{"formula": "In(TeO3)Cl", "sg": "P21/c", "xc": "r²SCAN+rVV10", "cell volume per atom [Å3/atom]": 16.4, "experimental value": "volume 16.45 Å³/atom (293 K, diffraction)"}
{"formula": "BaAg2GeSeS3", "sg": "P1", "case": "(10-1) surface, top layer a half layer of Ba, then S, from the bulk band edges", "xc": "r²SCAN+rVV10", "ionisation energy [eV]": 3.05}
{"formula": "WNiP", "sg": "P-62m", "xc": "r2SCAN", "E_f [eV per atom]": -0.35}
{"formula": "wurtzite AlN", "sg": "P6_3mc", "case": "vacancy on the Al sublattice (V_Al)", "xc": "HSE06", "ZPL position for electron capture by a center of charge -2 [eV]": 2.80, "Franck-Condon shift d_FC for capture of an electron by a center of charge -2 [eV]": 0.75, "⟨ħω⟩ (e⁻ capture, initial q = -2) [meV]": 79, "HR factor S, lower limit (e⁻ capture, charge state -2)": 9.6, "classical barrier for nonradiative electron capture in the -2 charge state [eV]": 1.39, "emission maximum assuming radiative electron capture by a center of charge -2 [eV]": 2.04}
{"formula": "SiSeS", "sg": "C2/m", "case": "substitutional N impurity at the Se site (N_Se), in the growth that favours it most", "xc": "r²SCAN+rVV10 with HSE06 band edges", "remark": "further charges may be stable", "formation energy ΔE_f with the Fermi level at the center of the bandgap [eV]": 2.28}
{"formula": "Al2O3", "sg": "Pbcn", "case": "(101) surface, ending in O over Al", "xc": "r2SCAN", "E_SS − E_V (filled surface states) [eV]": 0.51, "depth of empty surface states below the conduction band minimum [eV]": 0.71, "tensile surface stress τ averaged over in-plane directions [N/m]": -3.2}
{"formula": "Mg6TiO8", "sg": "Fm-3m", "case": "electron self-trapping", "xc": "r2SCAN", "energy gain upon self-trapping [eV]": 0.86, "E_c − E_t [eV]": 1.91, "energy cost of the lattice distortion [eV]": 1.05}
{"formula": "CuSnIrS4", "sg": "Imma", "case": "(103) surface, top layer Cu, then 2 S, from the bulk band edges", "xc": "HSE06", "ionisation energy [eV]": 6.00}
{"formula": "BaAs2", "sg": "Pc", "case": "substitutional S impurity at the As site (S_As), site 2a at 0.72 0.15 0.25", "xc": "HSE06", "remark": "further charges may be stable", "(+1/-1) defect level above the top of the valence band [eV]": 0.63, "(+1/-1) defect level below the bottom of the conduction band [eV]": 0.19}
{"formula": "zinc-blende BN", "case": "K_i diffusion, charge state +1", "xc": "HSE06", "remark": "this method missed its lab check", "migration energy for three-dimensional diffusion [eV]": 1.51}
{"formula": "zero-dimensional perovskite Cs4PbBr6", "sg": "R-3c", "case": "neutral vacancy on the Br sublattice (V_Br), Br-rich", "xc": "r²SCAN+rVV10", "energy of formation [eV]": 3.34}
{"formula": "Na14Cd2O9", "sg": "P-3", "case": "Na on the Cd site (Na_Cd)", "xc": "HSE06", "remark": "further charges may be stable", "(0/-1) defect level above the top of the valence band [eV]": 0.91, "(0/-1) defect level below the bottom of the conduction band [eV]": 1.97}
{"formula": "Bi7Ta3O18", "sg": "P1", "case": "electron self-trapping", "xc": "r2SCAN", "energy gain upon self-trapping [eV]": 0.36, "E_c − E_t [eV]": 1.60, "energy cost of the lattice distortion [eV]": 1.24}
{"formula": "CdSi0.5Ge0.5As2", "sg": "I-42d", "case": "randomly mixed alloy", "xc": "HSE06", "calculated bandgap energy [eV]": 0.98}
{"formula": "BaLaAgSe2S", "sg": "Cmcm", "case": "substitutional Zr impurity at the La site (Zr_La), in the growth that favours it most", "xc": "r²SCAN+rVV10 with HSE06 band edges", "remark": "further charges may be stable", "E_form at the VBM (q = +1) [eV]": -0.43, "E_form at the VBM (q = 0) [eV]": 1.37, "E_form at the VBM (q = -1) [eV]": 4.16}
{"formula": "Al0.25Hf0.75B2", "sg": "P6/mmm", "case": "random alloy", "xc": "r2SCAN", "⟨d_NN(Al–B)⟩ [Å]": 2.48, "⟨d_NN(Hf–B)⟩ [Å]": 2.50}